rhombohedral MnVN<sub>2</sub> in #166, uniaxially strained by -1% along [11-20] / PBE / electronic density of states near the Fermi level (within about 0.2 eV) 0.700 states/eV per atom / mean Fermi velocity ⟨v<sub>F</sub>⟩ 3.545 10⁵ m/s / spin polarization P close to the Fermi level 9.30 % / max. atomic spin moment m<sub>s</sub> 2.612 μ_B / ΔE vs. the undeformed cell 1.078 meV/atom / stress along the uniaxial loading direction (positive for tension) -3.704 GPa
tetragonal Zr<sub>2</sub>Ni in #140 / PBEsol / electronic density of states near the Fermi level (within about 0.2 eV) 1.026 states/eV per atom / melting temperature T<sub>m</sub> 1302 K; vs observed: melting point = 1383 K (solidus and liquidus determinations)
tetragonal NbRu / PBE / electronic density of states near the Fermi level (within about 0.2 eV) 1.216 states/eV per atom / mean Fermi velocity ⟨v<sub>F</sub>⟩ 4.454 10⁵ m/s / energy per atom referenced to the CsCl-type structure -23.84 meV/atom
face-centered cubic K / r2SCAN / electronic density of states near the Fermi level (within about 0.2 eV) 0.731 states/eV per atom / mean Fermi velocity ⟨v<sub>F</sub>⟩ 8.646 10⁵ m/s / G<sub>H</sub> 1.21 GPa / E<sub>Hill</sub> 3.26 GPa / C<sub>11</sub> 3.96 GPa / C<sub>12</sub> 3.31 GPa; vs observed: K (Im-3m): Young's modulus = 3.4 GPa; K (bcc, Im-3m): shear modulus = 1.3 GPa
antifluorite Mg<sub>2</sub>Sn in #225, pressurized to 2 GPa / PW91 / electronic density of states near the Fermi level (within about 0.2 eV) 0.070 states/eV per atom
tetragonal Mn<sub>2</sub>NiZn in #123, under uniaxial strain of +2% in the [100] direction, other dimensions fixed / PBE / electronic density of states near the Fermi level (within about 0.2 eV) 0.725 states/eV per atom / mean Fermi velocity ⟨v<sub>F</sub>⟩ 3.467 10⁵ m/s / spin polarization P close to the Fermi level -44.01 % / max. atomic spin moment m<sub>s</sub> 3.444 μ_B / ΔE vs. the undeformed cell 1.723 meV/atom / stress along the uniaxial loading direction (positive for tension) 2.205 GPa
hexagonal AuMgPt<sub>4</sub> in #174 / optB88-vdW / electronic density of states near the Fermi level (within about 0.2 eV) 0.662 states/eV per atom
Ag3Cu3Sn2 in Pmm2 / MS2 / electronic density of states near the Fermi level (within about 0.2 eV) 0.280 states/eV per atom
cubic SrPb<sub>3</sub> in #221, (111) biaxial strain, ε<sub>∥</sub> = +3%, ε<sub>⊥</sub> = 0 / PBEsol / electronic density of states near the Fermi level (within about 0.2 eV) 0.372 states/eV per atom / ΔE vs. the undeformed cell 14.59 meV/atom / avg. in-plane stress (+ = tension) 2.481 GPa
rhombohedral LiBiSe<sub>3</sub> in #167 / PBE / electronic density of states near the Fermi level (within about 0.2 eV) 0.619 states/eV per atom
cubic BiSe in #225 / r²SCAN+D3(BJ) / electronic density of states near the Fermi level (within about 0.2 eV) 0.734 states/eV per atom / mean Fermi velocity ⟨v<sub>F</sub>⟩ 10.23 10⁵ m/s
orthorhombic CoPtPAs in #25 / WC / electronic density of states near the Fermi level (within about 0.2 eV) 0.626 states/eV per atom
GeC in Cm / GFN1-xTB (tight binding) / electronic density of states near the Fermi level (within about 0.2 eV) 0.049 states/eV per atom
tetragonal LiAg<sub>2</sub>Al in #123, biaxial ε<sub>∥</sub> = +1.5%, (001) plane / BLYP / electronic density of states near the Fermi level (within about 0.2 eV) 0.291 states/eV per atom / mean Fermi velocity ⟨v<sub>F</sub>⟩ 11.07 10⁵ m/s / avg. in-plane stress (+ = tension) 1.273 GPa
rhombohedral SnGa<sub>7</sub> in #146 / PBE / electronic density of states near the Fermi level (within about 0.2 eV) 0.439 states/eV per atom
cubic Ta in #229, [110]–[001] shear strain: +2.25% / PBE / electronic density of states near the Fermi level (within about 0.2 eV) 1.358 states/eV per atom / mean Fermi velocity ⟨v<sub>F</sub>⟩ 5.828 10⁵ m/s / ΔE vs. the undeformed cell 2.098 meV/atom / σ<sub>shear</sub> 1.733 GPa
hexagonal NbCrSi in #189, uniaxially strained by +0.8% along [11-20] / PBEsol / electronic density of states near the Fermi level (within about 0.2 eV) 0.527 states/eV per atom / ΔE vs. the undeformed cell 0.718 meV/atom / stress along the uniaxial loading direction (positive for tension) 2.241 GPa
TiV2 in Fd-3m, +1.5% uniaxial strain along [111] / rev-vdW-DF2 / electronic density of states near the Fermi level (within about 0.2 eV) 2.633 states/eV per atom
rhombohedral Zr<sub>2</sub>TaNb<sub>2</sub>N<sub>5</sub> in #160, biaxial ε<sub>∥</sub> = -1.5%, (0001) plane / PBEsol / electronic density of states near the Fermi level (within about 0.2 eV) 0.415 states/eV per atom / ΔE vs. the undeformed cell 6.774 meV/atom / avg. in-plane stress (+ = tension) -6.159 GPa
orthorhombic Pd<sub>3</sub>Au<sub>3</sub>Sn<sub>2</sub> in #25, (001) biaxial strain, ε<sub>∥</sub> = -2.4%, ε<sub>⊥</sub> = 0 / LDA / electronic density of states near the Fermi level (within about 0.2 eV) 0.388 states/eV per atom
Hf3ZrN4 in Imm2, -1% uniaxial strain along [010] / TPSS / electronic density of states near the Fermi level (within about 0.2 eV) 0.235 states/eV per atom
cubic CoTi in #221 / LDA / electronic density of states near the Fermi level (within about 0.2 eV) 1.378 states/eV per atom / mean Fermi velocity ⟨v<sub>F</sub>⟩ 3.158 10⁵ m/s / max. atomic spin moment m<sub>s</sub> 0.000 μ_B
tetragonal AgBiGe<sub>2</sub>P<sub>4</sub> in #82, biaxial ε<sub>∥</sub> = -1%, (001) plane / PBE / electronic density of states near the Fermi level (within about 0.2 eV) 0.129 states/eV per atom / ΔE vs. the undeformed cell 0.938 meV/atom / avg. in-plane stress (+ = tension) -0.612 GPa
orthorhombic CoAgGe<sub>2</sub> in #31 / PBEsol / electronic density of states near the Fermi level (within about 0.2 eV) 0.522 states/eV per atom